Calculated properties

1. Cu3TaTe4 (space group P-43m): r²SCAN+rVV10 density 7.12 g cm⁻³, energy above the lowest-energy combination of other phases -70 meV atom⁻¹, E_coh per atom 4.14 eV per atom
2. MgIn14RuO24 (space group C2): HSE06 calculated energy band gap 1.78 eV
3. Ca4CdO5 (space group I4/mmm), substitutional Na impurity at the Ca site (Na_Ca): r²SCAN, against HSE06's band edges dopant acceptor level above the VBM 0.51 eV, depth of the defect's deepest level from the nearer band edge 0.51 eV
4. Na2NiN (space group P-3m1): r2SCAN bulk modulus K 62 GPa
5. (30-32)-oriented MgPtGe surface (space group P-62m): PBEsol workfunction 4.07 eV
6. Rb5C6 (space group C2221): r²SCAN+rVV10 density 1.99 g cm⁻³, energy above the lowest-energy combination of other phases 38 meV atom⁻¹, E_coh per atom 4.58 eV per atom, total DOS at the Fermi energy 0.50 per eV per atom
7. B2 RbI: r²SCAN+rVV10 bulk modulus K 16 GPa; vs lab value: bulk modulus 10.1 GPa (CsCl structure, high-pressure phase, equation-of-state fit extrapolated to zero pressure, high-pressure X-ray diffraction)
8. WO3 (space group P-3): r2SCAN mean atomic volume 21.5 Å³ per atom; vs lab value: WO3 (P21/c): volume 13.24 Å³/atom (diffraction)
9. Bi24Cu7FeO48 (space group C2): r²SCAN+U mean atomic volume 15.3 Å³ per atom
10. chalcopyrite CuAlSe2: r²SCAN+rVV10, with faces that a learned potential relaxed and DFT didn't nanoparticle formation energy ΔE_f at a size of 5 nm, using slab models relaxed only with a machine-learned interatomic potential -0.626 eV per atom
11. InAs3O9 (space group Cc): HSE06 calculated energy band gap 4.54 eV
12. CuGe2N3 (space group Cmc21): the study of doping limits (r²SCAN+rVV10, against HSE06's band edges) E_F − E_V at the p-type doping limit -0.16 eV, n-type Fermi-level limit below E_C 0.17 eV, max(n-type doping limit below CBM, p-type doping limit above VBM) 0.17 eV